| Crystal | Symmetry | System | Theory | Remark | Result | experimental value |
|---|---|---|---|---|---|---|
| ordered W0.75Mo0.25O3 | P4/mmm | +2.4% (110) biaxial strain, out-of-plane dimension fixed | GGA-PBEsol | - | calculated minimum direct band gap 0.211 eV | - |
| ordered GaP0.25As0.75 | P3m1 | - | PW91 | - | calculated minimum direct band gap 0.365 eV | GaP0.25As0.75 (alloy, F-43m): band gap 1.72 eV (film, photoluminescence) |
| InGe | I-4m2 | - | r²SCAN | - | V/N 22.6 Å³/atom | - |
| Nb2GeO6 | P-3m1 | - | SevenNet-0 (machine-learned potential) | - | isotropic shear modulus μ (Hill approximation) 79.66 GPa; VRH Young's modulus 205.3 GPa; elastic constant C11 271.9 GPa; elastic constant C12 112.9 GPa; elastic constant C13 115.2 GPa; elastic constant C33 232.3 GPa | - |
| GaInN2 | P3m1 | - | GW (G₀W₀@PBE) | - | calculated energy gap 0.90 eV | In0.5Ga0.5N (alloy, wurtzite, P63mc): band gap 1.75 eV (film, 295 K, optical absorption) |
| In2GaP3 | P3m1 | - | GFN1-xTB (tight binding) | - | V/N 24.9 Å³/atom | - |
| tetragonal ZrOS | P4/nmm | (001) biaxial strain, ε = -0.75% | GGA-PBEsol | - | mh* (harmonic average over directions) 0.474 m_e | - |
| Hf3Nb3Al2C4 | P-3m1 | +1.5% strain applied along the [0001] axis | DFT-LDA | - | N(E) within ~0.4 eV of EF 0.319 states/eV per atom | - |
| Ba4EuHf4S13 | I4/mmm | - | PBE+U | - | a 4.986 Å; c lattice constant 45.52 Å | - |
| KTlMnO2 | Ama2 | - | r²SCAN | - | magnetic moment 0.00 μB/atom | - |
| m-HfO2 | - | - | PW91 | - | V/N 11.7 Å³/atom | volume 11.53 Å³/atom (diffraction) |
| CuPt-ordered InP0.5As0.5 | - | (0001) biaxial strain, ε = +1.5% | GFN1-xTB (tight binding) | - | E_strained − E_unstrained 3.748 meV per atom; mean in-plane stress σ∥ (positive = tensile) 1.458 GPa | - |
| Zr3VO8 | Pm-3m | - | HSE | - | maximum site-projected spin moment 1.015 Bohr magnetons | - |
| β-FePO4 | - | - | HSE | not the ground state | calculated energy gap 3.83 eV | - |
| MgCdNF | P3m1 | at 1.5 GPa | GGA-PBEsol | without LO-TO splitting | top zone-centre optical mode 567 1/cm | - |
| Cs2Ti4Cr2O13 | C2/m | - | PBE+U | - | ΔEf -2.85 eV/atom | - |
| LaYCr2O6 | P4/mmm | - | DFT-LDA | not the ground state; doubtful: it includes the strain energy of another functional's geometry | ΔEf -2.92 eV/atom | - |
| PbZrNBi | P3m1 | - | PET-OMAD-S (machine-learned potential) | - | ΔEf -0.57 eV/atom | - |
| Sn2HgSeTe2 | P-3m1 | (0001) biaxial strain, ε = -1% | revPBE | - | N(E) within ~0.2 eV of EF 0.404 states/eV per atom | - |
| In2STe2 | - | sheet | GGA-PBEsol | doubtful | vacuum work function 5.63 eV | - |
| CdSnO3 | C2/m | +2.4% strain applied along the [010] axis | MACE-MPA-0 (machine-learned potential) | - | V/N 14.2 Å³/atom | - |
| B2 NiAl | Pm-3m | - | LAK | - | N(E) within ~0.2 eV of EF 0.433 states/eV per atom; average band velocity magnitude at EF 7.039 10⁵ m/s | - |
| TaVS5 | I4mm | - | SevenNet-l3i5 (machine-learned potential) | - | ΔEf -0.35 eV/atom | - |
| ordered GeS1.25Te0.75 | Pm | - | PBE+D3(BJ) | - | theoretical density 5.131 g/cm³; average nearest-neighbor distance 2.500 Å; a 6.758 Å; lattice parameter b 3.426 Å; c lattice constant 11.77 Å; ∠(a, c) of the conventional cell 98.22 ° | - |
| In3PAs2 | P3m1 | - | GGA-PBEsol | - | V/N 27.3 Å³/atom | - |
| CsSnI2Br perovskite | P4/mmm | -1.5% uniaxial strain along [100] | GGA-PBEsol | - | V/N 43.3 Å³/atom | - |
| TaVCo6 | P-6m2 | pressurized to 4 GPa | AM05 | - | N(E) within ~0.2 eV of EF 0.935 states/eV per atom | - |
| β-SrBr2 | - | - | GGA-PBE | without LO-TO splitting | top zone-centre optical mode 107 1/cm | - |
| Li2PdIn | F-43m | - | SCAN | - | N(E) within ~0.2 eV of EF 0.349 states/eV per atom; average band velocity magnitude at EF 9.372 10⁵ m/s | - |
| YIn4N5 | Immm | - | MACE-MPA-0+D3(BJ) (machine-learned potential) | without LO-TO splitting | top zone-centre optical mode 511 1/cm | - |
| La4FeCuO8 | Cmmm | (010) biaxial strain, ε = -0.8% | GGA-PBEsol | - | distance from iron to the furthest atom in its first coordination sphere 1.874 Å; out-of-plane strain ε⊥ for the (010) orientation 0.593 % | - |
| TiO2 | Fd-3m | - | GGA-PBE | - | V/N 24.6 Å³/atom | TiO2 (P42/mnm): volume 10.38 Å³/atom (diffraction) |